Computed values

| crystal | space group | case | measured | functional | remark | result |
|---|---|---|---|---|---|---|
| indium scandium bismuth iodide (InScBiI) | P-6m2 | - | - | rev-vdW-DF2 | - | mean density of states in a window of roughly ±0.2 eV centred on EF 0.628 states/eV per atom |
| intermetallic AuAg2In | P3m1 | +2.4% (11-20) biaxial strain | - | r2SCAN+D3(BJ) | - | theoretical E_gap 0.0 eV |
| GeSb2Se4 | - | atomically thin sheet, uniaxial strain εyy = -2%, y in-plane and ⊥ shortest lattice vector | - | HSEsol | doubtful | electron affinity χ 4.7 eV |
| intermetallic TmMn5Ga7 | Imm2 | - | - | DFT (PBE) | - | cell length a 5.154 Å; length of lattice vector b 8.644 Å; c-axis length 8.689 Å |
| tantalum tungsten vanadium carbide (Ta3WVC5) | Imm2 | -1% (001) biaxial strain | - | DFT (PBEsol) | - | mean atomic volume 10 Å3/atom |
| Ga6AsN5 | P31m | - | - | HSE06@PBE | - | theoretical Eg (direct) 1.793 eV |
| Cd2PI | P3m1 | - | - | DFT (PBEsol) | - | c44 2.18 GPa; Voigt-Reuss-Hill Poisson ratio ν_VRH 0.373 |
| NiZnSn2 | P-3m1 | -3% biaxial strain in the (0001) plane | - | DFT (PBEsol) | - | mean atomic volume 18 Å3/atom |
| bcc Ni | - | - | Ni (bcc, Im-3m): saturation moment per atom = 0.52 μB (film, grown on GaAs(100), thickness up to 3.5 nm) | RPBE | - | magnetic moment 0.6 μB/atom |
| La3Sn2N3O4 | Immm | - | - | optB88-vdW | doubtful: it includes the strain energy of another functional's geometry | formation energy -1.9 eV atom⁻¹ |
| intermetallic Fe6PtNi | P4/mmm | -1.5% (110) biaxial strain | - | DFT-LDA | - | magnetic moment 2.1 μB/atom |
| Pb4MnS2Te3 | C2/m | - | - | DFT (PBEsol) | - | cell length a 13.48 Å; length of lattice vector b 6.141 Å; c-axis length 9.461 Å; mass per unit volume 7.816 g/cm³; mean nearest-neighbour distance 2.795 Å; interaxial angle β in the conventional cell 133.8 degrees |
| Ca2SO | P4/mmm | - | - | vdW-DF-C09 | - | formation energy -2.6 eV atom⁻¹ |
| Ti6AlSiC4 | P-6m2 | +3% biaxial strain in the (0001) plane, other dimensions held | - | DFT (PBE) | - | average of the two in-plane principal stresses (tension taken as positive) 11.53 GPa |
| CuO | Fm-3m | at 8 GPa | - | WC | - | electronic DOS g(EF) 0.682 states/eV per atom; ⟨vF⟩ 4.894 10⁵ m/s |
| NbTa2 | P-3m1 | on the lattice of NbW2 | - | DFT (PBE) | doubtful | ⟨vF⟩ 4.118 10⁵ m/s |
| ordered Si0.5Ge0.25Sn0.25 | Cm | +0.5% (001) biaxial strain | - | SevenNet-0 (machine-learned potential) | - | mean atomic volume 25 Å3/atom |
| Cd4GeS3Te2 | I4mm | - | - | MACE-MPA-0 (machine-learned potential) | - | softest optical mode frequency at q = 0 (negative if unstable) -121.7 cm⁻¹ |
| tetragonal HfO2 | - | - | HfO2 (monoclinic, P21/c): smallest direct gap = 5.61 eV (powder, 300 K, diffuse reflectance) | DFT (PBEsol) | - | theoretical Eg (direct) 4.653 eV |
| Hf3ScN4 | Pm-3m | - | - | PET-OMat-S (machine-learned potential) | - | formation energy -1.9 eV atom⁻¹ |
| VSi5C6 | P-4m2 | under 10 GPa pressure | - | DFT (PBE) | - | mean density of states in a window of roughly ±0.4 eV centred on EF 0.200 states/eV per atom |
| Yb | P63/mmc | - | Yb (Fm-3m): band gap = 0 eV (a metal, no gap) | DFT-LDA | 4f levels left out | theoretical E_gap 0.0 eV |
| Nb3Mo2CN4 | Amm2 | - | - | WC | - | formation energy -1.1 eV atom⁻¹ |
| zinc blende AlP | - | under 1.5 GPa pressure | - | GFN1-xTB (tight binding) | - | mean atomic volume 21 Å3/atom |
| ordered Zr0.5Ti0.5N | R-3m | under 5 GPa pressure | - | PBE+SOC | - | mean density of states in a window of roughly ±0.2 eV centred on EF 0.391 states/eV per atom |
| ordered Ba0.5Sr0.5MoO3 | P4/mmm | -1.2% (001) biaxial strain | - | DFT (PBE) | - | mean density of states in a window of roughly ±0.2 eV centred on EF 0.371 states/eV per atom; strain energy 4.859 meV atom⁻¹; average of the two in-plane principal stresses (tension taken as positive) -4.940 GPa |
| indium gallium aluminum phosphide (InGa4AlP6) | Cm | +1% (100) biaxial strain | - | DFT (PBEsol) | - | mh* (harmonic average over directions) 0.264 m_0; strain energy 2.052 meV atom⁻¹; average of the two in-plane principal stresses (tension taken as positive) 1.651 GPa |
| intermetallic PdNiGaAg | Cm | - | - | DFT (PBE) | - | mean density of states in a window of roughly ±0.2 eV centred on EF 0.506 states/eV per atom; ⟨vF⟩ 5.166 10⁵ m/s |
| ordered In1.5Al0.5O3 | Cm | - | - | MACE-MPA-0+D3(BJ) (machine-learned potential) | without LO-TO splitting | top zone-centre optical mode 690 cm⁻¹ |
| CuS2 | Pa-3 | started as P21 | volume = 16.17 Å³/atom (diffraction) | PBE+D3(BJ) | - | mean atomic volume 16 Å3/atom |
| CoCdSb2S2 | Pm | - | - | PET-OMat-S (machine-learned potential) | - | formation energy -0.2 eV atom⁻¹ |
| antiperovskite Ca3PbO | Pm-3m | - | volume = 22.77 Å³/atom (diffraction) | r2SCAN+rVV10 | - | mean atomic volume 23 Å3/atom |